First-principles data

TaNbSe2S4 [P21/m] | PET-MAD, harmonic (on a structure that the potential relaxed and DFT didn't) | lowest Γ-point optical phonon frequency from a machine-learned potential (negative if imaginary): 46 cm⁻¹ | maximum phonon frequency at Γ from a machine-learned interatomic potential (no NAC): 489 cm⁻¹ | lowest cell-doubling zone-boundary phonon frequency (MLIP, imaginary modes shown as negative): 15 cm⁻¹ | largest imaginary phonon frequency from a machine-learning potential (given as negative, 0 if none): 0 cm⁻¹ | phonon ω_max (MLIP): 491 cm⁻¹ | ⟨ω_ph⟩ (ML potential): 209 cm⁻¹
Be6CH4Cl12 [I-43m] | a learned potential, harmonic, on a structure that the potential relaxed and DFT didn't | lowest Γ-point optical phonon frequency from a machine-learned potential (negative if imaginary): -30 cm⁻¹ | maximum phonon frequency at Γ from a machine-learned interatomic potential (no NAC): 3144 cm⁻¹ | lowest cell-doubling zone-boundary phonon frequency (MLIP, imaginary modes shown as negative): -32 cm⁻¹ | phonon ω_max (MLIP): 3145 cm⁻¹
CaZnNF [R-3m], element: Zn | PET-OMAD, harmonic (on a structure that the potential relaxed and DFT didn't) | lowest Γ-point optical phonon frequency from a machine-learned potential (negative if imaginary): 121 cm⁻¹ | maximum phonon frequency at Γ from a machine-learned interatomic potential (no NAC): 482 cm⁻¹ | lowest cell-doubling zone-boundary phonon frequency (MLIP, imaginary modes shown as negative): 57 cm⁻¹ | largest imaginary phonon frequency from a machine-learning potential (given as negative, 0 if none): 0 cm⁻¹ | phonon ω_max (MLIP): 532 cm⁻¹ | ⟨ω_ph⟩ (ML potential): 271 cm⁻¹
lanthanum metaphosphate [P21/c] | a learned potential, harmonic, on a structure that the potential relaxed and DFT didn't | lowest Γ-point optical phonon frequency from a machine-learned potential (negative if imaginary): 30 cm⁻¹ | maximum phonon frequency at Γ from a machine-learned interatomic potential (no NAC): 1371 cm⁻¹ | lowest cell-doubling zone-boundary phonon frequency (MLIP, imaginary modes shown as negative): 12 cm⁻¹ | largest imaginary phonon frequency from a machine-learning potential (given as negative, 0 if none): 0 cm⁻¹ | phonon ω_max (MLIP): 1372 cm⁻¹ | ⟨ω_ph⟩ (ML potential): 529 cm⁻¹
ZrTiTc5 [I4mm] | a learned potential, harmonic, on a structure that the potential relaxed and DFT didn't | lowest Γ-point optical phonon frequency from a machine-learned potential (negative if imaginary): 95 cm⁻¹ | maximum phonon frequency at Γ from a machine-learned interatomic potential (no NAC): 293 cm⁻¹ | lowest cell-doubling zone-boundary phonon frequency (MLIP, imaginary modes shown as negative): -63 cm⁻¹ | largest imaginary phonon frequency from a machine-learning potential (given as negative, 0 if none): -63 cm⁻¹ | phonon ω_max (MLIP): 312 cm⁻¹
Li8OF3 [R-3m] | PET-MAD, harmonic (on a structure that the potential relaxed and DFT didn't) | lowest Γ-point optical phonon frequency from a machine-learned potential (negative if imaginary): 179 cm⁻¹ | maximum phonon frequency at Γ from a machine-learned interatomic potential (no NAC): 573 cm⁻¹ | lowest cell-doubling zone-boundary phonon frequency (MLIP, imaginary modes shown as negative): 62 cm⁻¹ | largest imaginary phonon frequency from a machine-learning potential (given as negative, 0 if none): 0 cm⁻¹ | phonon ω_max (MLIP): 573 cm⁻¹ | ⟨ω_ph⟩ (ML potential): 327 cm⁻¹
Zr6MoSb2 [P-62m] | a learned potential, harmonic, on a structure that the potential relaxed and DFT didn't | lowest Γ-point optical phonon frequency from a machine-learned potential (negative if imaginary): 86 cm⁻¹ | maximum phonon frequency at Γ from a machine-learned interatomic potential (no NAC): 209 cm⁻¹ | lowest cell-doubling zone-boundary phonon frequency (MLIP, imaginary modes shown as negative): 54 cm⁻¹ | largest imaginary phonon frequency from a machine-learning potential (given as negative, 0 if none): 0 cm⁻¹ | phonon ω_max (MLIP): 252 cm⁻¹ | ⟨ω_ph⟩ (ML potential): 145 cm⁻¹
sodium oxalate [I41/amd] | a learned potential, harmonic, on a structure that the potential relaxed and DFT didn't | lowest Γ-point optical phonon frequency from a machine-learned potential (negative if imaginary): 116 cm⁻¹ | maximum phonon frequency at Γ from a machine-learned interatomic potential (no NAC): 1623 cm⁻¹ | lowest cell-doubling zone-boundary phonon frequency (MLIP, imaginary modes shown as negative): 73 cm⁻¹ | largest imaginary phonon frequency from a machine-learning potential (given as negative, 0 if none): 0 cm⁻¹ | phonon ω_max (MLIP): 1699 cm⁻¹ | ⟨ω_ph⟩ (ML potential): 547 cm⁻¹ [observed: Na2C2O4 (P21/c): highest zone-centre phonon 1643 cm⁻¹ (Raman microprobe)]
KTa3O5F6 [P-6] | a learned potential, harmonic, on a structure that the potential relaxed and DFT didn't | lowest Γ-point optical phonon frequency from a machine-learned potential (negative if imaginary): -19 cm⁻¹ | maximum phonon frequency at Γ from a machine-learned interatomic potential (no NAC): 952 cm⁻¹ | lowest cell-doubling zone-boundary phonon frequency (MLIP, imaginary modes shown as negative): -36 cm⁻¹ | largest imaginary phonon frequency from a machine-learning potential (given as negative, 0 if none): -36 cm⁻¹ | phonon ω_max (MLIP): 979 cm⁻¹
KNaCl2 [Imma], element: Na | a learned potential, harmonic, on a structure that the potential relaxed and DFT didn't | lowest Γ-point optical phonon frequency from a machine-learned potential (negative if imaginary): 48 cm⁻¹ | maximum phonon frequency at Γ from a machine-learned interatomic potential (no NAC): 213 cm⁻¹ | lowest cell-doubling zone-boundary phonon frequency (MLIP, imaginary modes shown as negative): 27 cm⁻¹ | largest imaginary phonon frequency from a machine-learning potential (given as negative, 0 if none): 0 cm⁻¹ | phonon ω_max (MLIP): 253 cm⁻¹ | ⟨ω_ph⟩ (ML potential): 129 cm⁻¹
InMo3Te3 [P63/m], element: Te | a learned potential, harmonic, on a structure that the potential relaxed and DFT didn't | lowest Γ-point optical phonon frequency from a machine-learned potential (negative if imaginary): 43 cm⁻¹ | maximum phonon frequency at Γ from a machine-learned interatomic potential (no NAC): 271 cm⁻¹ | lowest cell-doubling zone-boundary phonon frequency (MLIP, imaginary modes shown as negative): 24 cm⁻¹ | largest imaginary phonon frequency from a machine-learning potential (given as negative, 0 if none): 0 cm⁻¹ | phonon ω_max (MLIP): 279 cm⁻¹ | ⟨ω_ph⟩ (ML potential): 144 cm⁻¹
CaPdN [P4/mmm] | a learned potential, harmonic, on a structure that the potential relaxed and DFT didn't | lowest Γ-point optical phonon frequency from a machine-learned potential (negative if imaginary): 168 cm⁻¹ | maximum phonon frequency at Γ from a machine-learned interatomic potential (no NAC): 768 cm⁻¹ | lowest cell-doubling zone-boundary phonon frequency (MLIP, imaginary modes shown as negative): 76 cm⁻¹ | largest imaginary phonon frequency from a machine-learning potential (given as negative, 0 if none): 0 cm⁻¹ | phonon ω_max (MLIP): 772 cm⁻¹ | ⟨ω_ph⟩ (ML potential): 277 cm⁻¹
CsBaN3Cl2 [Pnma] | a learned potential, harmonic, on a structure that the potential relaxed and DFT didn't | lowest Γ-point optical phonon frequency from a machine-learned potential (negative if imaginary): -30 cm⁻¹ | maximum phonon frequency at Γ from a machine-learned interatomic potential (no NAC): 2149 cm⁻¹ | lowest cell-doubling zone-boundary phonon frequency (MLIP, imaginary modes shown as negative): -33 cm⁻¹ | largest imaginary phonon frequency from a machine-learning potential (given as negative, 0 if none): -33 cm⁻¹ | phonon ω_max (MLIP): 2166 cm⁻¹
Na2PtCl6 [P21/c], element: Na | a learned potential, harmonic, on a structure that the potential relaxed and DFT didn't | lowest Γ-point optical phonon frequency from a machine-learned potential (negative if imaginary): 36 cm⁻¹ | maximum phonon frequency at Γ from a machine-learned interatomic potential (no NAC): 349 cm⁻¹ | lowest cell-doubling zone-boundary phonon frequency (MLIP, imaginary modes shown as negative): 26 cm⁻¹ | largest imaginary phonon frequency from a machine-learning potential (given as negative, 0 if none): 0 cm⁻¹ | phonon ω_max (MLIP): 360 cm⁻¹ | ⟨ω_ph⟩ (ML potential): 176 cm⁻¹
Cs6OI2 [Fm-3m], element: Cs | PET-OMAD, harmonic (on a structure that the potential relaxed and DFT didn't) | lowest Γ-point optical phonon frequency from a machine-learned potential (negative if imaginary): -16 cm⁻¹ | maximum phonon frequency at Γ from a machine-learned interatomic potential (no NAC): 174 cm⁻¹ | lowest cell-doubling zone-boundary phonon frequency (MLIP, imaginary modes shown as negative): -21 cm⁻¹ | largest imaginary phonon frequency from a machine-learning potential (given as negative, 0 if none): -21 cm⁻¹ | phonon ω_max (MLIP): 184 cm⁻¹
Rb3GeF7 [P4/mbm], element: Rb | a learned potential, harmonic, on a structure that the potential relaxed and DFT didn't | lowest Γ-point optical phonon frequency from a machine-learned potential (negative if imaginary): 44 cm⁻¹ | maximum phonon frequency at Γ from a machine-learned interatomic potential (no NAC): 644 cm⁻¹ | lowest cell-doubling zone-boundary phonon frequency (MLIP, imaginary modes shown as negative): -31 cm⁻¹ | largest imaginary phonon frequency from a machine-learning potential (given as negative, 0 if none): -31 cm⁻¹ | phonon ω_max (MLIP): 662 cm⁻¹
YPd2Be3 [Cmmm], element: Be | a learned potential, harmonic, on a structure that the potential relaxed and DFT didn't | lowest Γ-point optical phonon frequency from a machine-learned potential (negative if imaginary): 99 cm⁻¹ | maximum phonon frequency at Γ from a machine-learned interatomic potential (no NAC): 619 cm⁻¹ | lowest cell-doubling zone-boundary phonon frequency (MLIP, imaginary modes shown as negative): -30 cm⁻¹ | largest imaginary phonon frequency from a machine-learning potential (given as negative, 0 if none): -30 cm⁻¹ | phonon ω_max (MLIP): 647 cm⁻¹
silver perrhenate [Pnma] | a learned potential, harmonic, on a structure that the potential relaxed and DFT didn't | lowest Γ-point optical phonon frequency from a machine-learned potential (negative if imaginary): 28 cm⁻¹ | maximum phonon frequency at Γ from a machine-learned interatomic potential (no NAC): 1001 cm⁻¹ | lowest cell-doubling zone-boundary phonon frequency (MLIP, imaginary modes shown as negative): 16 cm⁻¹ | largest imaginary phonon frequency from a machine-learning potential (given as negative, 0 if none): 0 cm⁻¹ | phonon ω_max (MLIP): 1002 cm⁻¹ | ⟨ω_ph⟩ (ML potential): 344 cm⁻¹ [observed: AgReO4 (I41/a): highest zone-centre phonon 943 cm⁻¹ (powder, Raman)]
KNaCa2B2O6 [P-6] | a learned potential, harmonic, on a structure that the potential relaxed and DFT didn't | lowest Γ-point optical phonon frequency from a machine-learned potential (negative if imaginary): 77 cm⁻¹ | maximum phonon frequency at Γ from a machine-learned interatomic potential (no NAC): 1241 cm⁻¹ | lowest cell-doubling zone-boundary phonon frequency (MLIP, imaginary modes shown as negative): -29 cm⁻¹ | largest imaginary phonon frequency from a machine-learning potential (given as negative, 0 if none): -29 cm⁻¹ | phonon ω_max (MLIP): 1372 cm⁻¹
SnSiF6 [P3] | a learned potential, harmonic, on a structure that the potential relaxed and DFT didn't | lowest Γ-point optical phonon frequency from a machine-learned potential (negative if imaginary): 49 cm⁻¹ | maximum phonon frequency at Γ from a machine-learned interatomic potential (no NAC): 737 cm⁻¹ | lowest cell-doubling zone-boundary phonon frequency (MLIP, imaginary modes shown as negative): 40 cm⁻¹ | largest imaginary phonon frequency from a machine-learning potential (given as negative, 0 if none): 0 cm⁻¹ | phonon ω_max (MLIP): 846 cm⁻¹ | ⟨ω_ph⟩ (ML potential): 340 cm⁻¹
K2Na3LiSb2 [P-4m2], element: Li | PET-MAD, harmonic (on a structure that the potential relaxed and DFT didn't) | lowest Γ-point optical phonon frequency from a machine-learned potential (negative if imaginary): 64 cm⁻¹ | maximum phonon frequency at Γ from a machine-learned interatomic potential (no NAC): 240 cm⁻¹ | lowest cell-doubling zone-boundary phonon frequency (MLIP, imaginary modes shown as negative): 33 cm⁻¹ | largest imaginary phonon frequency from a machine-learning potential (given as negative, 0 if none): 0 cm⁻¹ | phonon ω_max (MLIP): 245 cm⁻¹ | ⟨ω_ph⟩ (ML potential): 128 cm⁻¹
Ca4Ge3Si2O14 [P321] | a learned potential, harmonic, on a structure that the potential relaxed and DFT didn't | lowest Γ-point optical phonon frequency from a machine-learned potential (negative if imaginary): 51 cm⁻¹ | maximum phonon frequency at Γ from a machine-learned interatomic potential (no NAC): 1029 cm⁻¹ | lowest cell-doubling zone-boundary phonon frequency (MLIP, imaginary modes shown as negative): 30 cm⁻¹ | largest imaginary phonon frequency from a machine-learning potential (given as negative, 0 if none): 0 cm⁻¹ | phonon ω_max (MLIP): 1087 cm⁻¹ | ⟨ω_ph⟩ (ML potential): 424 cm⁻¹
SrInSn3 [I4mm] | a learned potential, harmonic, on a structure that the potential relaxed and DFT didn't | lowest Γ-point optical phonon frequency from a machine-learned potential (negative if imaginary): 35 cm⁻¹ | maximum phonon frequency at Γ from a machine-learned interatomic potential (no NAC): 132 cm⁻¹ | lowest cell-doubling zone-boundary phonon frequency (MLIP, imaginary modes shown as negative): -29 cm⁻¹ | largest imaginary phonon frequency from a machine-learning potential (given as negative, 0 if none): -31 cm⁻¹ | phonon ω_max (MLIP): 145 cm⁻¹
Na3PO4 [P-421c] | PET-MAD, harmonic, on a structure that the potential relaxed and DFT didn't | lowest Γ-point optical phonon frequency from a machine-learned potential (negative if imaginary): -46 cm⁻¹ | maximum phonon frequency at Γ from a machine-learned interatomic potential (no NAC): 1080 cm⁻¹ | lowest cell-doubling zone-boundary phonon frequency (MLIP, imaginary modes shown as negative): -43 cm⁻¹ | largest imaginary phonon frequency from a machine-learning potential (given as negative, 0 if none): -46 cm⁻¹ | phonon ω_max (MLIP): 1099 cm⁻¹
LiCa4B3O9 [C2] | a learned potential, harmonic, on a structure that the potential relaxed and DFT didn't | lowest Γ-point optical phonon frequency from a machine-learned potential (negative if imaginary): -13 cm⁻¹ | maximum phonon frequency at Γ from a machine-learned interatomic potential (no NAC): 1334 cm⁻¹ | lowest cell-doubling zone-boundary phonon frequency (MLIP, imaginary modes shown as negative): -84 cm⁻¹ | largest imaginary phonon frequency from a machine-learning potential (given as negative, 0 if none): -84 cm⁻¹ | phonon ω_max (MLIP): 1437 cm⁻¹
MgNiOsH7 [R3], element: H | PET-OMat, harmonic, on a structure that the potential relaxed and DFT didn't | lowest Γ-point optical phonon frequency from a machine-learned potential (negative if imaginary): 19 cm⁻¹ | maximum phonon frequency at Γ from a machine-learned interatomic potential (no NAC): 2077 cm⁻¹ | lowest cell-doubling zone-boundary phonon frequency (MLIP, imaginary modes shown as negative): -78 cm⁻¹ | largest imaginary phonon frequency from a machine-learning potential (given as negative, 0 if none): -78 cm⁻¹ | phonon ω_max (MLIP): 2077 cm⁻¹
CaY2Al2 [Cmmm], element: Ca | PET-MAD, harmonic (on a structure that the potential relaxed and DFT didn't) | lowest Γ-point optical phonon frequency from a machine-learned potential (negative if imaginary): 110 cm⁻¹ | maximum phonon frequency at Γ from a machine-learned interatomic potential (no NAC): 345 cm⁻¹ | lowest cell-doubling zone-boundary phonon frequency (MLIP, imaginary modes shown as negative): 47 cm⁻¹ | largest imaginary phonon frequency from a machine-learning potential (given as negative, 0 if none): 0 cm⁻¹ | phonon ω_max (MLIP): 345 cm⁻¹ | ⟨ω_ph⟩ (ML potential): 168 cm⁻¹
Cs2SnH2Cl4 [C2/m], element: Sn | PET-MAD, harmonic (on a structure that the potential relaxed and DFT didn't) | lowest Γ-point optical phonon frequency from a machine-learned potential (negative if imaginary): 44 cm⁻¹ | maximum phonon frequency at Γ from a machine-learned interatomic potential (no NAC): 2027 cm⁻¹ | lowest cell-doubling zone-boundary phonon frequency (MLIP, imaginary modes shown as negative): 19 cm⁻¹ | largest imaginary phonon frequency from a machine-learning potential (given as negative, 0 if none): 0 cm⁻¹ | phonon ω_max (MLIP): 2030 cm⁻¹ | ⟨ω_ph⟩ (ML potential): 317 cm⁻¹
PtGe [P63/mmc] | PET-OMAD, harmonic, on a structure that the potential relaxed and DFT didn't | lowest Γ-point optical phonon frequency from a machine-learned potential (negative if imaginary): 55 cm⁻¹ | maximum phonon frequency at Γ from a machine-learned interatomic potential (no NAC): 203 cm⁻¹ | lowest cell-doubling zone-boundary phonon frequency (MLIP, imaginary modes shown as negative): -43 cm⁻¹ | largest imaginary phonon frequency from a machine-learning potential (given as negative, 0 if none): -43 cm⁻¹ | phonon ω_max (MLIP): 230 cm⁻¹
Ho2Ni2BeB6 [Cmmm], element: Be | a learned potential, harmonic, on a structure that the potential relaxed and DFT didn't | lowest Γ-point optical phonon frequency from a machine-learned potential (negative if imaginary): 128 cm⁻¹ | maximum phonon frequency at Γ from a machine-learned interatomic potential (no NAC): 950 cm⁻¹ | lowest cell-doubling zone-boundary phonon frequency (MLIP, imaginary modes shown as negative): 95 cm⁻¹ | largest imaginary phonon frequency from a machine-learning potential (given as negative, 0 if none): 0 cm⁻¹ | phonon ω_max (MLIP): 965 cm⁻¹ | ⟨ω_ph⟩ (ML potential): 422 cm⁻¹
MgZnTh2N4 [Pmc21] | PET-MAD, harmonic (on a structure that the potential relaxed and DFT didn't) | lowest Γ-point optical phonon frequency from a machine-learned potential (negative if imaginary): 49 cm⁻¹ | maximum phonon frequency at Γ from a machine-learned interatomic potential (no NAC): 611 cm⁻¹ | lowest cell-doubling zone-boundary phonon frequency (MLIP, imaginary modes shown as negative): 33 cm⁻¹ | largest imaginary phonon frequency from a machine-learning potential (given as negative, 0 if none): 0 cm⁻¹ | phonon ω_max (MLIP): 611 cm⁻¹ | ⟨ω_ph⟩ (ML potential): 284 cm⁻¹
LuSiB3O8 [P21/c] | a learned potential, harmonic, on a structure that the potential relaxed and DFT didn't | lowest Γ-point optical phonon frequency from a machine-learned potential (negative if imaginary): 84 cm⁻¹ | maximum phonon frequency at Γ from a machine-learned interatomic potential (no NAC): 1229 cm⁻¹ | lowest cell-doubling zone-boundary phonon frequency (MLIP, imaginary modes shown as negative): 72 cm⁻¹ | largest imaginary phonon frequency from a machine-learning potential (given as negative, 0 if none): 0 cm⁻¹ | phonon ω_max (MLIP): 1304 cm⁻¹ | ⟨ω_ph⟩ (ML potential): 622 cm⁻¹